According to HSE06@PBE, K2NiF4-type Rb2MgF4 [I4/mmm] has a computed electronic band gap of 8.72 eV.
According to GW (G₀W₀@PBEsol), ordered Sc0.5Al0.5N [P4/mmm] (-0.8% biaxial strain in the (110) plane) has a computed electronic band gap of 1.76 eV.
According to HSE06 hybrid DFT, B20 RhSi [P213] has a computed electronic band gap of 0.00 eV.
According to TASK, ordered Cd0.75Hg0.25Te [P3m1] has a computed electronic band gap of 1.00 eV. When Cd0.75Hg0.25Te (alloy, F-43m) is measured, the optical gap is 1.03 eV (film, electrodeposited, annealed at 300 C, optical absorption).
At the DFT (PBE) level, WMoS3Se [P3m1] (-2.25% biaxial strain in the (0001) plane) shows a computed electronic band gap of 0.78 eV.
According to HSE06@PBE, Zn2GaAl3O8 (zinc gallium aluminum oxide) [R-3m] has a computed electronic band gap of 5.48 eV.
At the r2SCAN meta-GGA level, TiO2 [Pnma] shows a computed electronic band gap of 3.60 eV. Measurements on TiO2 (phase not stated) find a band gap of 3.2 eV.
At the GW (G₀W₀@PBEsol) level, AlTaO4 (aluminum tantalum oxide) [I-4m2] shows a computed electronic band gap of 4.12 eV.
At the rSCAN level, Ca2WTeO8 [I-4] (-3% biaxial strain in the (100) plane) shows a computed electronic band gap of 3.48 eV.
At the HSE06@PBE level, AlOCl [Pmmn] shows a computed electronic band gap of 7.27 eV.
At the DFT (PBE) level, BaSrTi2O6 [Cm] (+3% biaxial strain in the (001) plane) shows a computed electronic band gap of 2.41 eV. Experiment gives Ba0.5Sr0.5TiO3 (alloy, Pm-3m) an optical gap of 3.05 eV (film, spin-coated at 5500 rpm on Si(100), annealed 850 C, reflectance Tauc plot).
According to RPBE, BaPtSi3 (barium platinum silicide) [I4mm] (-1% uniaxial strain along [001]) has a computed electronic band gap of 0.00 eV. When unstrained BaPtSi3 (I4mm) is measured, the band gap is 0 eV (a metal, no gap).
According to DFT (PBEsol), Zr6FeTeS [P-6] has a computed electronic band gap of 0.00 eV.
According to DFT (PBEsol), LiMgZnMn3O8 [R3m] has a computed electronic band gap of 0.00 eV.
At the r2SCAN meta-GGA level, gray Se shows a computed electronic band gap of 1.30 eV. Experimentally, Se (P3121) has a band gap of 1.77 eV (hexagonal).
According to PBE+D3, ordered Hg0.5Zn0.5S [P3m1] (+1.5% uniaxial strain along [11-20]) has a computed electronic band gap of 0.43 eV.
At the DFT-LDA level, Si2CGe [Cm] (+3% uniaxial strain along [100], other dimensions held) shows a computed electronic band gap of 0.00 eV.
At the LDA (VWN) level, ZrSn2S3Se3 [P3m1] (on the lattice of TiSn2S3Se3) shows a computed electronic band gap of 0.00 eV.
At the HSE06 hybrid DFT level, K2LiVS4 (potassium lithium vanadium sulfide) [Fddd] shows a computed electronic band gap of 2.57 eV.
According to r2SCAN meta-GGA, Li2TaAsO6 [P4/m] (on the lattice of Li2TaNbO6) has a computed electronic band gap of 0.45 eV.
According to HSE06@PBE, ordered In0.5Ga1.5O3 [Cm] (+2.4% uniaxial strain along [001], other dimensions held) has a computed electronic band gap of 3.09 eV. Experiment gives In0.5Ga1.5O3 (alloy) a band gap of 4.55 eV (film).
According to r2SCAN meta-GGA, Ga3AlAsP2Sb [Pmm2] has a computed electronic band gap of 0.87 eV.
According to DFT (PBEsol), ordered AlAs0.5P0.5 [P-4m2] has a computed electronic band gap of 1.12 eV.
At the DFT (PBE) level, the Pd-Ta compound Pd3Ta [I4/mmm] (on the lattice of Pd3Cu) shows a computed electronic band gap of 0.00 eV.
At the GFN1-xTB (tight binding) level, ordered Hf0.25Ti0.75O2 [C222] (+2.4% uniaxial strain along [010], other dimensions held) shows a computed electronic band gap of 1.63 eV.
According to DFT-LDA, MgZn2S3 (magnesium zinc sulfide) [Cc] (+5.4% shear strain between [001] and [010]) has a computed electronic band gap of 2.33 eV.
According to r2SCAN meta-GGA, BaZr3O6 [R32] has a computed electronic band gap of 0.00 eV.
At the DFT (PBEsol) level, Mo3Ru3Co [R3m] (-1.5% biaxial strain in the (0001) plane) shows a computed electronic band gap of 0.00 eV.
At the r2SCAN0 level, Cd2Zn2Se2TeS [P3m1] shows a computed electronic band gap of 2.40 eV.
At the vdW-DF2 level, rock-salt BaSe shows a computed electronic band gap of 2.51 eV. Experiment gives it a band gap of 3.42 eV (NaCl structure, 2 K, indirect, X-Gamma).
According to DFT-LDA, Pb2GaSbO6 [P4/mmm] (+2.25% uniaxial strain along [110]) has a computed electronic band gap of 0.24 eV.
At the r2SCAN+rVV10 level, BaSrHfNbO6 [F-43m] shows a computed electronic band gap of 0.00 eV.